Simulation summary

Calculations on Sr2HfSnN4 (C2/m) with revPBE yield a direction-averaged hole mass m_h (harmonic mean) of 0.404 m₀.
With DFT (PBE), we obtain for Ba4HfZrTi2O12 (No. 38) (remark: doubtful) a direction-averaged hole mass m_h (harmonic mean) of 1.324 m₀.
Calculations on In2BAlN4 (No. 82) with DFT (r2SCAN) (remark: doubtful) yield a direction-averaged hole mass m_h (harmonic mean) of 1.091 m₀.
With DFT (r2SCAN), we obtain for 2H-ZnS a direction-averaged hole mass m_h (harmonic mean) of 0.448 m₀ and a T_m of 1866 K. As measured, it has a hole mass of 0.49 m_e (in the basal plane, top). As measured, ZnS (wurtzite, P63mc) has a melting point of 1850 °C.